In experiments on KSbO3 (R-3), the volume is 15.11 Å³/atom (diffraction). At the MACE-MPA-0 (machine-learned potential) level, ilmenite-type potassium metaantimonate shows a volume of 16 Å³ per atom.
According to DFT (PBEsol), Sn7Ge (P-43m) (remark: doubtful) has a volume of 33 Å³ per atom.
According to DFT (PBEsol), monoclinic Sc2AlN3 (No. 12) has a volume of 10 Å³ per atom.
According to DFT (PBE), orthorhombic NbTi3Si4 (No. 47) has a volume of 15 Å³ per atom.
According to DFT-LDA, rhombohedral Sc2GeTe4 (No. 160) has a volume of 27 Å³ per atom.
According to r2SCAN meta-GGA, CSi3 (P3m1) has a volume of 15 Å³ per atom.
At the SevenNet-l3i5 (machine-learned potential) level, orthorhombic HfZr3O8 (No. 47) shows a volume of 11 Å³ per atom.
According to PET-MAD-S 1.6+D3(BJ) (machine-learned potential), Na2SrSnO4 (P-6m2) (-1.6% uniaxial strain along [0001]) has a volume of 15 Å³ per atom.
Experiment gives H2CuSiO4 (R-3) a volume of 9.99 Å³/atom (diffraction). At the DFT (PBEsol) level, monoclinic H2CuSiO4 (No. 6) shows a volume of 8 Å³ per atom.
According to MACE-MPA-0 (machine-learned potential), monoclinic MgZn3O4 (No. 7) has a volume of 12 Å³ per atom.
At the DFT (PBE) level, TiTa2W3 (P2/m) shows a volume of 17 Å³ per atom.
At the Tersoff (force field) level, monoclinic Ge2Si (No. 12) (-0.5% (001) biaxial strain) shows a volume of 22 Å³ per atom.
At the DFT (PBEsol) level, tetragonal MoNbCo6 (No. 123) shows a volume of 11 Å³ per atom.
According to DFT-LDA, monoclinic TaSiC2 (No. 6) (+1% (001) biaxial strain) has a volume of 12 Å³ per atom.
At the DFT (PBEsol) level, orthorhombic MgCdZn2O4 (No. 38) shows a volume of 13 Å³ per atom.
According to rev-vdW-DF2, Hg2SeTe (P3m1) has a volume of 34 Å³ per atom.